DFT results

| Formula | Symmetry | System | Functional | Remark | Result | experimental value |
|---|---|---|---|---|---|---|
| Nb2MnCo5B2 | P4/mbm | - | r2SCAN meta-GGA | - | net magnetic moment 0.79 μB/atom | - |
| monoclinic As2O5 (arsenic pentoxide) | C2/c | - | r²SCAN+rVV10 | - | net magnetic moment 0.00 μB/atom | - |
| rhombohedral VCe6O12 | R-3 | - | r2SCAN meta-GGA | - | volume 14.6 Å³/atom | - |
| triclinic Cu3Ge4O12H2 | P-1 | - | r²SCAN+U+rVV10 | - | shear modulus 28 GPa; Young's modulus 70 GPa | - |
| orthorhombic FeTaSi2 | Pbam | (121) surface | r2SCAN meta-GGA | - | surface energy 2.14 J/m2 | - |
| rhombohedral HfSc3N4 | R-3m | - | r2SCAN meta-GGA | - | bulk modulus 227 GPa | - |
| La3InHf5Se3S10 | C2/m | - | r2SCAN meta-GGA | - | shear modulus 21 GPa; Young's modulus 56 GPa | - |
| orthorhombic In3N | Imm2 | - | r2SCAN meta-GGA | - | volume 21.5 Å³/atom | - |
| cubic SmN (samarium nitride) | Fm-3m | (100) surface | r2SCAN meta-GGA | - | surface energy 0.97 J/m2 | - |
| hexagonal LaTeF | P63/mmc | - | r²SCAN+rVV10 | - | net magnetic moment 0.00 μB/atom | - |
| ZnBeSi2N4 | I-4 | (112) surface | r2SCAN meta-GGA | may be polar | surface energy 3.01 J/m2 | - |
| LiCuMgSiS4 | P21 | - | r2SCAN meta-GGA | - | hole self-trapping energy 0.04 eV; depth of the self-trapped hole's level 0.21 eV | - |
| tetragonal Cs2SH2Se | P42/m | - | derived from HSE06, and from the study of self-trapping (r²SCAN+rVV10, with the carrier's self-interaction removed), with any spin-orbit correction | - | theoretical band gap, with any spin-orbit shift, less the depth of the self-trapped hole's level 2.54 eV | - |
| monoclinic Co7Si18 | C2/m | - | RPBE | −1.63 eV and −1.77 eV on other faces | adsorption energy of S by RPBE -1.42 eV | - |
| orthorhombic CdIBr | Pmmn | - | HSE06 hybrid DFT | - | theoretical band gap 2.90 eV | - |
| NiAs2O4 | P42/mbc | - | r²SCAN+U+rVV10 | - | largest atomic moment 1.69 μB; magnetisation 0.00 T; lead of parallel spins over the best other order -8 meV per magnetic atom | - |
| PbTe2 | Pnnm | - | r²SCAN+rVV10 | - | density 6.68 g/cm³; energy above competing phases 108 meV/atom; cohesive energy 2.92 eV/atom | - |
| trigonal SnCaF6 | P-31c | - | r2SCAN meta-GGA | - | mean electron effective mass 0.78 m_e | - |
| trigonal Au8IrNi12Co12 | P-3 | (0001) surface | r2SCAN meta-GGA | on the IrAu2 side of (0001), next to Ir | energy of CH4's fragments side by side in r2SCAN -0.09 eV | - |
| Mg4Ti3O10 | C2 | - | r2SCAN meta-GGA | - | shear modulus 67 GPa; Young's modulus 176 GPa | - |
| tetragonal AlCo9Ti2 | P4/mmm | - | r2SCAN meta-GGA | - | density 7.84 g/cm³; energy above competing phases 109 meV/atom; cohesive energy 4.79 eV/atom; states at Fermi level 0.54 per eV per atom | - |
| hexagonal Ta2CsSe4 | P-6m2 | - | r2SCAN meta-GGA | - | formation energy -1.14 eV/atom | - |
| alpha-GaO(OH) | Pnma | - | r2SCAN meta-GGA | - | density 5.20 g/cm³; energy above competing phases -13 meV/atom; cohesive energy 4.44 eV/atom | density 5.23 g/cm³ (orthorhombic, 298 K) |
| monoclinic Sr2BaSi3N6 | P21/c | - | r²SCAN+rVV10 | - | density 4.71 g/cm³; energy above competing phases 6 meV/atom; cohesive energy 5.56 eV/atom | - |
| triclinic BeBaSiO2F4 | P-1 | - | HSE06 hybrid DFT | - | theoretical band gap 7.58 eV | - |
| orthorhombic Cd2Sr3As2Se2 | Pnnm | - | HSE06 hybrid DFT | - | theoretical band gap 1.79 eV | - |
| orthorhombic SnAlF7 | Imma | - | HSE06 hybrid DFT | - | theoretical band gap 7.41 eV | - |
| monoclinic Ta2Sm2O7Cl2 | C2/m | - | r2SCAN meta-GGA | 4f moments left out | net magnetic moment 0.00 μB/atom | - |
| KBa2NbO4(O2) | Pnma | - | r2SCAN meta-GGA | - | hole self-trapping energy 1.31 eV; depth of the self-trapped hole's level 2.54 eV | - |
| tetragonal Hf(CN2)2 (hafnium carbodiimide) | P42/mnm | - | r2SCAN meta-GGA | - | theoretical band gap 2.51 eV | - |
| triclinic PdNi7Si8 | P-1 | - | r2SCAN meta-GGA | - | density 6.27 g/cm³; energy above competing phases 21 meV/atom; cohesive energy 5.09 eV/atom; states at Fermi level 0.27 per eV per atom | - |
| orthorhombic SrB2O4 (strontium metaborate) | Pbcn | - | HSE06 hybrid DFT | - | volume 12.4 Å³/atom | volume 12.26 Å³/atom (293 K, diffraction) |